DFT results

In experiments on CuInO2 (R-3m), a = 3.29, c = 17.39 Å (3-layer polytype, powder). GGA-PBE predicts that delafossite CuInO2 has a cell parameter a of 3.360 Å, a lattice parameter c of 17.47 Å, a crystal density of 6.138 g/cm3, an average nearest-neighbor distance ⟨d_NN⟩ of 1.938 Å, a shortest O–neighbor distance in the first coordination shell of 1.846 Å and a longest O bond length in the first coordination shell of 1.846 Å.
In the lab, Ba2CoSe2O6Cl2 (Pnnm) shows a = 6.763, b = 12.645, c = 5.387 Å (293 K, diffraction, on the paper's own axes). GGA-PBEsol predicts that Ba2CoSe2O6Cl2 in #58 (-1% strain applied along the [010] axis) has a cell parameter a of 6.799 Å, a b-axis length of 12.38 Å, a lattice parameter c of 5.354 Å, a crystal density of 4.854 g/cm3, an average nearest-neighbor distance ⟨d_NN⟩ of 2.016 Å and a shortest Co–neighbor distance in the first coordination shell of 2.034 Å.
GGA-PBE predicts that HfWO5 in I4mm (at 3 GPa) has a cell parameter a of 5.315 Å, a lattice parameter c of 9.517 Å, a crystal density of 5.463 g/cm3, an average nearest-neighbor distance ⟨d_NN⟩ of 1.868 Å, a shortest O–neighbor distance in the first coordination shell of 1.815 Å and a longest O bond length in the first coordination shell of 2.014 Å.
GFN1-xTB (tight binding) gives ordered Sn0.2Si0.8C in #156 (remark: without LO-TO splitting) a maximum zone-center phonon frequency (no LO-TO splitting) of 877 1/cm.